{"compound": "SiNH", "space_group": "#31", "method": "r²SCAN", "mass per unit volume [g cm⁻³]": 2.08, "cohesive energy [eV atom⁻¹]": 4.66}
{"compound": "YPd2Si2", "space_group": "#139", "method": "r²SCAN", "formation enthalpy [eV atom⁻¹]": -1.0}
{"compound": "Be2MnO3", "space_group": "#36", "method": "r²SCAN+U+rVV10", "magnetization M [μ_B/atom]": 0.0}
{"compound": "Hf3Se2S4", "space_group": "#12", "method": "r²SCAN+rVV10", "magnetization M [μ_B/atom]": 0.0}
{"compound": "NaErCl4", "space_group": "#13", "method": "r²SCAN", "formation enthalpy [eV atom⁻¹]": -2.5}
{"compound": "Mg5S3Cl4", "space_group": "C2/m", "method": "r²SCAN", "mass per unit volume [g cm⁻³]": 2.43, "decomposition energy (negative if stable) [meV atom⁻¹]": 34, "cohesive energy [eV atom⁻¹]": 3.77}
{"compound": "TiPtGa", "space_group": "P63/mmc", "method": "r²SCAN", "largest atomic magnetic moment [μ_B]": 0.42, "μ_0M_s [T]": 0.00, "absolute spin polarisation at the Fermi level [%]": 0.0, "E(lowest non-FM order) − E(FM) [meV per magnetic atom]": -5}
{"compound": "LaSeI", "space_group": "#14", "method": "PBE", "formation enthalpy [eV atom⁻¹]": -1.8}
{"compound": "Ba2PbWO6", "space_group": "#148", "method": "HSEsol", "magnetization M [μ_B/atom]": 0.0}
{"compound": "FeN2", "space_group": "Pnnm", "method": "PBE", "bulk modulus B [GPa]": 271, "measured": "bulk modulus = 344 GPa (powder X-ray diffraction in a diamond anvil cell)"}
{"compound": "L21 Co2FeSi", "system": "double counting: fixed, kelvin: 1200", "method": "PBEsol+DMFT at 1200 K with a fixed double counting", "magnetic-ion share of the DMFT DOS at the gap edge where that share is smaller (0 if gapless or if a wide band sets the gap) [%]": 0.0}
{"compound": "CaEuO2", "space_group": "P4/mmm", "method": "r²SCAN", "mass per unit volume [g cm⁻³]": 6.17, "decomposition energy (negative if stable) [meV atom⁻¹]": 49, "cohesive energy [eV atom⁻¹]": 5.56, "density of states at the Fermi energy [per eV per atom]": 0.23}